First-principles data

According to HSE, monoclinic Zn₂HgPI₃ (Pm) has a computed E_gap of 2.30 eV.
At the MACE-MPA-0 (machine-learned potential) level, orthorhombic Ag₂InCl₃ (Immm) shows a cell volume per atom of 26.6 Å³/atom.
At the PET-OMAD-S (machine-learned potential) level, orthorhombic ordered LiBa₀.₅Sr₀.₅P (Imm2) shows a cell volume per atom of 23.2 Å³/atom.
At the r2SCAN+D3(BJ) level, rhombohedral ordered GaTe₀.₅Se₀.₅ (R3m) shows a computed E_gap of 0.86 eV. Experimentally, GaTe0.5Se0.5 (alloy, monoclinic, C2/m) has a band gap of 1.8 eV (nanostructure, photoluminescence).
According to GGA-PBEsol, monoclinic BaZnF₅ (C2/c) has an elastic-constant Debye temperature TD of 252.6 K.
According to GGA-PBEsol, monoclinic Ag₂ZnSiSTe₃ (Cm) (remark: without LO-TO splitting) has a highest Γ-point phonon frequency of 429 1/cm.
At the PET-OMat-S (machine-learned potential) level, orthorhombic Ca₂Au (Cmce) (remark: without LO-TO splitting) shows a highest Γ-point phonon frequency of 166 1/cm.
At the HISS level, orthorhombic Ca₃SiO (Imma) shows a cell volume per atom of 20.7 Å³/atom. In experiments on Ca3SiO (Pnma), the volume is 20.98 Å³/atom (diffraction).
At the r²SCAN level, LuScS2O6ClF (Pm) shows an E_f of -2.45 eV atom⁻¹.
According to HSE, monoclinic ordered InAs₀.₅P₀.₅ (Cm) has a cell volume per atom of 27.0 Å³/atom.
According to r²SCAN, AlGaSb2 (R3m) (1 + 1 superlattice) has an average κL at 300 K of 39.89 W m-1 K-1, a κL (⊥ c, 300 K) of 40.20 W m-1 K-1, a κL along the c axis at 300 K of 39.28 W m-1 K-1 and a mean κ_lat of the monoisotopic crystal at T = 300 K of 40.77 W m-1 K-1.
At the optB88-vdW level, monoclinic ordered YAgSe₁.₅S₀.₅ (Cm) shows a cell volume per atom of 25.6 Å³/atom.
At the GGA-PBEsol level, RbAg2AuS2 (C2/m) (+1.6% biaxial strain in the (010) plane) shows a cell volume per atom of 28.1 Å³/atom.
According to GFN1-xTB (tight binding), rhombohedral graphite (carbon) (-0.8% biaxial strain in the (0001) plane) has an E(ε) − E(0) of 5.260 meV per atom and an avg. in-plane stress (+ = tension) of -12.54 GPa.
At the r²SCAN level, tetragonal LiIn₃Mn₄Sn₄ (I4mm) shows an E_f of -0.08 eV atom⁻¹.
According to r²SCAN, trigonal Mg₂Y₃Sn (P3̄m1) has an electrical resistivity at 300 K of 45.3 μΩ·cm.
At the HSE level, orthorhombic ordered Hg₀.₂₅Mg₀.₇₅Te (Amm2) (+2% uniaxial strain along [001]) shows a computed E_gap of 1.68 eV.
At the PET-OMAD-S (machine-learned potential) level, Na2Mg2PAs (P4mm) shows a softest optical mode frequency at q = 0 (negative if unstable) of 81.55 1/cm.
At the GFN1-xTB (tight binding) level, InAlP2 (P3m1) (at 1 GPa) (remark: without LO-TO splitting) shows a highest Γ-point phonon frequency of 381 1/cm.
According to PET-MAD-S 1.6 (machine-learned potential), rhombohedral In₃GaAl₃P₇ (R3m) has a softest optical mode frequency at q = 0 (negative if unstable) of 36.16 1/cm, an average κL at 300 K of 26.31 W m-1 K-1, a κL (⊥ c, 300 K) of 31.18 W m-1 K-1, a κL along the c axis at 300 K of 16.55 W m-1 K-1 and a mean κ_lat of the monoisotopic crystal at T = 300 K of 26.53 W m-1 K-1.
At the HSE level, rhombohedral Rb₄ZnAs₂ (R3̄m) shows a computed E_gap of 1.22 eV.
At the PET-OMat-S (machine-learned potential) level, thortveitite-type scandium disilicate (+1.5% biaxial strain in the (100) plane) shows a cell volume per atom of 12.0 Å³/atom. In the lab, unstrained Sc2Si2O7 (C2/m) shows a volume of 11.47 Å³/atom (diffraction).
At the r²SCAN level, monoclinic Sr₂SiF₈ (C2/m) shows a cell volume per atom of 14.1 Å³/atom.
At the MACE-MPA-0 (machine-learned potential) level, tetragonal LaAu₂Si₂ (I4/mmm) shows a cell volume per atom of 20.0 Å³/atom. As measured, it has a volume of 19.15 Å³/atom (diffraction).